1. LiAu (I41/amd): PET-OMat-S (machine-learned potential) total energy with respect to the CsCl structure type 43.75 meV/atom
2. Cs3Sb (Fm-3m), at 2 GPa: PBEsol volume 40.8 Å3/atom
3. Cd3SSe2 (Cc): PBE+D3(BJ) (remark: doubtful: it includes the strain energy of another functional's geometry) ΔE_f -0.59 eV per atom
4. Ti3MoSi4 (Pm): PET-OMat-S (machine-learned potential) min. optical phonon freq. at Γ (imag. as negative) 166.8 cm⁻¹
5. wurtzite GaP: PBE0@PBE calculated E_g (direct) 2.856 eV; vs expt.: GaP (P63mc): band gap 2.19 eV (nanostructure, film, 10 K, photoluminescence excitation)
6. ZrMoCS (P-6m2), on the lattice of TiMoCS: PW91 near-Fermi-level density of states (DOS, window half-width ≈ 0.2 eV) 0.440 states/eV per atom
7. Hf2ZrSnS8 (P2/m), +2.4% biaxial strain in the (001) plane: PBE+D3(BJ) strain-induced change in total energy 10.91 meV/atom, average of the two in-plane principal stresses (tension taken as positive) 3.361 GPa
8. ScZnInO4 (R3m), +0.5% biaxial strain in the (0001) plane: PET-OMat-S (machine-learned potential) strain-induced change in total energy 0.642 meV/atom, average of the two in-plane principal stresses (tension taken as positive) 1.506 GPa
9. CdMg4S5 (R3m): PBEsol hole effective mass (harmonic mean over directions) 0.610 m0
10. CoNiGeSi (Pmn2_1): PET-OMat-S (machine-learned potential) volume 12.7 Å3/atom
11. BaSnZr2O6 (Pmm2), +0.5% biaxial strain in the (001) plane: PBEsol (remark: doubtful) hole effective mass (harmonic mean over directions) 2.226 m0
12. Ni2PF (R-3m): LDA near-Fermi-level density of states (DOS, window half-width ≈ 0.2 eV) 0.374 states/eV per atom, mean magnitude of the group velocity on the Fermi surface 2.449 10⁵ m/s
13. GeSb2Te4, sheet, -1% biaxial strain in its plane: PBEsol strain-induced change in total energy 1.623 meV/atom, average in-plane stress σ_2D (+ tensile, − compressive) -1.232 N/m
14. HgBa2Ca2Mn3O8 (P4/mmm): LDA magnetization M 0.60 μ_B/atom
15. In2GaAlO6 (P-6m2), at 4 GPa: LDA unit-cell parameter a 3.240 Å, c 11.78 Å, ρ 6.548 g/cm³, average distance from each atom to its closest neighbor 1.931 Å, shortest Ga–neighbor distance in the first coordination shell 1.870 Å, maximum first-shell bond length around gallium 1.936 Å
16. YLuSi2O7 (C2), at 3 GPa: HSE06 calculated E_g 6.67 eV
17. ordered Hf0.75Ti0.25N (Pm-3m), -1.5% biaxial strain in the (001) plane: PBE calculated E_g 0.00 eV
18. PbHg4S5 (Imm2), +2% biaxial strain in the (100) plane, other dimensions held: PBE hole effective mass (harmonic mean over directions) 1.597 m0, strain-induced change in total energy 6.856 meV/atom, average of the two in-plane principal stresses (tension taken as positive) 1.828 GPa
19. Ru (Fm-3m): LDA near-Fermi-level density of states (DOS, window half-width ≈ 0.2 eV) 1.022 states/eV per atom, mean magnitude of the group velocity on the Fermi surface 7.145 10⁵ m/s, G_VRH 208.2 GPa, polycrystalline Young's modulus (Hill) 522.8 GPa, c11 541.7 GPa, c12 264.3 GPa; vs expt.: Ru (P63/mmc): Young's modulus 414 GPa (annealed); Ru (hcp, P63/mmc): shear modulus 171 GPa (298 K, approximate)
20. Zn5Ga (P-6m2), -3% uniaxial strain along [1-100]: PBEsol unit-cell parameter a 2.619 Å, c 14.62 Å, ρ 7.469 g/cm³, average distance from each atom to its closest neighbor 2.619 Å, shortest Zn–neighbor distance in the first coordination shell 2.619 Å, maximum first-shell bond length around zinc 3.099 Å
21. Cd2SeTe (R3m), +1.2% biaxial strain in the (0001) plane: PBE calculated E_g 0.21 eV
22. Pb3Si3N8 (Pm): MACE-MPA-0+D3(BJ) (machine-learned potential) ΔE_f -0.07 eV per atom
23. Ca4Al6O13 (I-43m), -2% biaxial strain in the (001) plane: rigid-ion Morse (force field) volume 14.4 Å3/atom; vs expt.: unstrained Ca4Al6O13 (I-43m): volume 15.12 Å³/atom (diffraction)
24. O3-type NaCrS2 (R-3m): r²SCAN+rVV10 maximum spin magnetic moment on a single atom 3.038 μB; vs expt.: ordered moment 2.48 μB (for Cr, powder neutron diffraction)